Compound; Space group; Case; experiment; Theory; Result
rutile-type RuO2; -; O-site Br, on 1 of 16 sublattice sites; -; HSE06; DOS near EF (about ±0.4 eV) 0.240 states/eV per atom
Rb2HgGeSe4; I-4; Rb-site Ra (8-fold site), on 1 of 8 sublattice sites; -; r²SCAN; "theoretical maximum bandgap in the neighbourhood of the Fermi energy 1.466 eV; theoretical HOMO-LUMO gap 0.000 eV"
MgInBi; F-43m; neutral Bi self-interstitial, 24-atom host supercell; -; r²SCAN; greatest distance moved by any host atom 2.930 Å
BaGa; P63/mmc; (11-20) surface, 14.0 Å film; -; HSEsol; theoretical E_gap 0.0 eV
AgPdPb8; C222; -; -; GGA-PBEsol; volume 27 Å3/atom
Ni2CuAl3; P21/m; neutral Ni vacancy (site 1 of 2), 24-atom cell; -; GGA-PBEsol; DOS near EF (about ±0.4 eV) 0.303 states/eV per atom
chalcopyrite CdGeP2; -; Cd-site Hf, on 1 of 16 sublattice sites; undoped CdGeP2 (I-42d): band gap = 1.8 eV; HSE06; "theoretical maximum bandgap in the neighbourhood of the Fermi energy 0.916 eV; theoretical HOMO-LUMO gap 0.496 eV; net spin magnetic moment per cell 2 μB; largest single-site spin moment (m_max) 0.597 μB"
BaNiGe2; R-3m; -; -; r2SCAN+rVV10; "DOS near EF (about ±0.2 eV) 0.399 states/eV per atom; average Fermi velocity 5.552 10⁵ m/s"